Calculated properties

* WMo2S6 (Cm), sheet, 4 layers: DFT-LDA calculated direct band gap 0.837 eV
* Li₃LaAs₂, slab model of the (101̄0) surface, about 11 Å thick, with Na for the outermost Li: HSE calculated direct band gap 0.579 eV
* Na3GaI4 (I4/mmm), (100) surface, 16.0 Å film: GGA-PBEsol calculated direct band gap 2.169 eV
* orthorhombic Ti₂N₂S (Cmc2₁, orthorhombic): HSE calculated direct band gap 2.206 eV
* monoclinic ZrSnS₄ (P2₁/m, monoclinic), nanosheet, 1 layer: HSE06+D3 calculated direct band gap 2.357 eV
* GeO (Pmn21), sheet, 1 layer: TASK calculated direct band gap 3.959 eV
* (100)-oriented orthorhombic In₃Al₂P₃As₂ surface (Imm2, orthorhombic), 6.1 Å film: sX-LDA calculated direct band gap 1.049 eV
* Li2MgTiO4 (I-4m2), (100) surface, 4.0 Å film: HSE calculated direct band gap 5.525 eV
* (100)-oriented tetragonal CdZn₂O₃ surface (I4̄m2, tetragonal), 6.6 Å film: GGA-PBEsol calculated direct band gap 0.786 eV
* CdSbI (P21/m), sheet, 2 layers: TASK calculated direct band gap 0.832 eV
* InGaP2 (R-3m), (11-20) surface, 8.0 Å film: HSE calculated direct band gap 1.509 eV; vs expt.: bulk Ga0.5In0.5P (alloy, F-43m): band gap = 1.98 eV
* InAl3P2Sb2 (R3m), (11-20) surface, 4.2 Å film: N12-SX calculated direct band gap 2.469 eV
* (101̄0)-oriented trigonal CsKNaP surface (P3̄m1, trigonal), 4.5 Å film: HSE calculated direct band gap 0.335 eV
* tetragonal Al₂CO (I4̄2d, tetragonal): HSEsol calculated direct band gap 3.208 eV, reciprocal of the direction-averaged inverse hole effective mass 1.205 mₑ
* BeCd2ZnS4 (R3m), (11-20) surface, 9.6 Å film: HSE calculated direct band gap 3.010 eV
* (112̄0)-oriented trigonal RbK₅As₂ surface (P3m1, trigonal), 8.7 Å film: HSE calculated direct band gap 0.204 eV
* hexagonal KPb₂C₂O₆F (P6₃/mmc, hexagonal), nanosheet, 2 layers: HSE06+D3 calculated direct band gap 4.532 eV, reciprocal of the direction-averaged inverse hole effective mass 1.145 mₑ; vs expt.: bulk KPb2C2O6F (P63/mmc): band gap = 3.9 eV (UV-vis absorption edge)
* TiMoGe4 (F222), (110) surface, 8.5 Å film: r2SCAN+SOC (remark: doubtful: the gap is so narrow that the bands may be crossed or inverted) calculated direct band gap 0.132 eV
* (010)-oriented monoclinic GaAl₂P₂Sb surface (Cm, monoclinic), 4.0 Å film: HSE calculated direct band gap 2.600 eV
* Rb₂AgRhCl₆, slab model of the (101̄0) surface, about 12 Å thick (on the ordered crystal's own axes), with Na for the outermost Rb: HISS calculated direct band gap 3.669 eV
* (001)-oriented monoclinic LaSeO₃F surface (P2₁/m, monoclinic), 13.4 Å film: r2SCAN+D3(BJ)-ATM calculated direct band gap 4.539 eV
* (100)-oriented tetragonal Cd₅STe₄ surface (I4̄m2, tetragonal), 6.8 Å film: HSE12s calculated direct band gap 1.952 eV
* LaOBr, (101) film, about 14 Å thick, with Sb for the outermost La: HSE calculated direct band gap 3.905 eV
* (010)-oriented monoclinic K₂HSBr surface (P2₁/m, monoclinic), 9.6 Å film: HSE calculated direct band gap 4.090 eV